{"formula": "Cd2Al5", "sg": "I4/mmm, No. 139", "case": "substitutional Li on the Cd site, 1 out of 10", "xc": "PBEsol", "electronic DOS in a window of about ±0.4 eV centered on the Fermi energy [states/eV per atom]": 0.372}
{"formula": "Mo3B", "sg": "Cmcm, No. 63", "case": "substitutional C on the B site, 1 out of 6", "xc": "PBE", "unit-cell parameter a [Å]": 3.125, "b-axis length [Å]": 9.227, "lattice parameter c [Å]": 7.320, "average of the 8 shortest interatomic distances from the doping site [Å]": 2.328, "per-atom volume change ΔV/V_0 [%]": -0.536}
{"formula": "GeSiO4 (010) surface", "sg": "Pc, No. 7", "case": "thickness t = 5.1 Å", "xc": "PET-OMAD-S (machine-learned potential)", "surface formation energy [J m⁻²]": 0.68}
{"formula": "quartz (SiO2)", "sg": "P3221, No. 154", "case": "(0001) face, thickness t = 7.3 Å", "xc": "PBEsol", "electron affinity [eV]": 4.92, "experiment": "SiO2 (amorphous): electron affinity 0.9 eV (300 K, approximate)"}
{"formula": "Y2ScInN4 (11-20) surface", "sg": "R-3m, No. 166", "case": "thickness t = 5.0 Å", "xc": "PBEsol", "E_vac − E_VBM [eV]": 3.37}
{"formula": "SnGe2O6", "sg": "C2", "xc": "PBEsol", "ρ [g cm⁻³]": 4.524, "mean NN distance [Å]": 1.775, "unit-cell parameter a [Å]": 9.109, "b-axis length [Å]": 4.940, "lattice parameter c [Å]": 5.872, "β (conventional cell) [deg]": 90.06}
{"formula": "AuCuSn8", "sg": "C222, No. 21", "xc": "PET-MAD-S 1.6 (machine-learned potential)", "cell volume per atom [Å^3/atom]": 24.8}
{"formula": "MgAg2Al (110) surface", "sg": "Fm-3m, No. 225", "case": "thickness t = 4.6 Å", "xc": "PBE", "electronic DOS in a window of about ±0.2 eV centered on the Fermi energy [states/eV per atom]": 0.297}
{"formula": "TiSiC2 (11-20) surface", "sg": "P63mc, No. 186", "case": "thickness t = 4.8 Å", "xc": "PBEsol", "electron affinity [eV]": 4.32}
{"formula": "GaAl4As3Sb2", "sg": "R3m, No. 160", "xc": "PBEsol", "formation energy [eV per atom]": -0.24}
{"formula": "TiCo2Hg", "sg": "Fm-3m", "xc": "PBE", "cell volume per atom [Å^3/atom]": 13.9}
{"formula": "BiSb3Se3Te3", "sg": "Cm, No. 8", "xc": "PBE0@PBE", "calculated lowest direct bandgap [eV]": 0.783}
{"formula": "TaSi2 (001) surface", "sg": "Fddd, No. 70", "case": "thickness t = 10.8 Å", "xc": "PET-OMAD-S (machine-learned potential)", "surface formation energy [J m⁻²]": 2.21}
{"formula": "Ga3AlB2P6", "sg": "Cm, No. 8", "xc": "r²SCAN", "cell volume per atom [Å^3/atom]": 17.2}
{"formula": "Al2Cu (110) surface", "sg": "Immm, No. 71", "case": "thickness t = 4.5 Å", "xc": "PBE", "surface formation energy [J m⁻²]": 0.78}
{"formula": "rhombohedral Sb (0001) surface", "case": "thickness t = 18.4 Å", "xc": "PW91", "electronic DOS in a window of about ±0.2 eV centered on the Fermi energy [states/eV per atom]": 0.104}
{"formula": "BeBrCl", "sg": "Ima2, No. 46", "xc": "r²SCAN+rVV10", "remark": "doubtful: it includes the strain energy of another functional's geometry", "BeBr2–BeCl2 mixing energy (Ibam endmembers as reference) [meV atom⁻¹]": 2.713}
{"formula": "half-Heusler LiInSn (110) surface", "case": "thickness t = 7.1 Å", "xc": "PBE", "calculated energy gap [eV]": 0.00}
{"formula": "Sn5Si3", "sg": "Cm, No. 8", "case": "substitutional C on the Sn site (site 5 of 5), x_C = 5%", "xc": "HSE06", "calculated energy of the lowest unoccupied state relative to the highest occupied state [eV]": 0.000}
{"formula": "VSi2 (001) surface", "sg": "Fddd, No. 70", "case": "thickness t = 6.2 Å", "xc": "LDA", "surface formation energy [J m⁻²]": 2.43}
{"formula": "HfSSe", "sg": "P21/m", "case": "sheet, 3 layers", "xc": "HSE06@PBE", "E_vac − E_VBM [eV]": 6.30}
{"formula": "hexagonal Ni3Sn (0001) surface", "case": "thickness t = 8.5 Å", "xc": "PBE", "mean NN distance [Å]": 2.547, "distance between the top and bottom atomic planes of the slab [Å]": 6.759, "separation of the closest pair of atoms [Å]": 2.515}
{"formula": "SC16 AlAs (001) surface", "case": "thickness t = 10.4 Å", "xc": "MACE-MPA-0+D3(BJ) (machine-learned potential)", "surface formation energy [J m⁻²]": 0.71}
{"formula": "InGa2Sb3", "sg": "I-4m2", "case": "(100) surface, 4.4 Å film", "xc": "LDA", "surface formation energy [J m⁻²]": 0.52}
{"formula": "ZrGeSi4N8", "sg": "Pm, No. 6", "xc": "LDA", "remark": "doubtful", "reciprocal of the direction-averaged inverse hole effective mass [m_e]": 1.433}
{"formula": "W2SSe3", "sg": "P3m1, No. 156", "case": "neutral S self-interstitial, 24-atom cell, chemical potentials of the pure elements", "xc": "PET-MAD-S 1.6+D3(BJ) (machine-learned potential)", "ΔE_f [eV]": 1.87}
{"formula": "SnGeSe2", "sg": "P21/m, No. 11", "xc": "rev-vdW-DF2", "reciprocal of the direction-averaged inverse hole effective mass [m_e]": 0.234}
{"formula": "AuIn2Sn2", "sg": "Aea2, No. 41", "xc": "PBEsol", "electronic DOS in a window of about ±0.4 eV centered on the Fermi energy [states/eV per atom]": 0.408}
{"formula": "MgS", "sg": "P63mc, No. 186", "case": "substitutional Cu on the Mg site (site 1 of 2), 1 out of 16", "xc": "LDA", "remark": "doubtful: it includes the strain energy of another functional's geometry", "substitution energy E_sub [eV]": 3.49}
{"formula": "zinc-blende GaAs", "sg": "F-43m, No. 216", "xc": "PBEsol", "unit-cell parameter a [Å]": 5.661, "ρ [g cm⁻³]": 5.295, "mean NN distance [Å]": 2.451, "average distance between As and its 4 nearest neighbours [Å]": 2.451, "experiment": "a = 5.653 Å (cubic zinc blende, XRD peak at bulk reference position), density 5.316 g/cm³ (zincblende, 300 K)"}
{"formula": "ZrSnS4 (110) surface", "sg": "Imma, No. 74", "case": "thickness t = 10.2 Å", "xc": "HSE06@PBE", "E_vac − E_VBM [eV]": 6.76}
{"formula": "Ti3Zn3N", "sg": "Fd-3m", "case": "neutral Zn vacancy (6-fold site), 28-atom cell", "xc": "PBE", "electronic DOS in a window of about ±0.4 eV centered on the Fermi energy [states/eV per atom]": 0.758}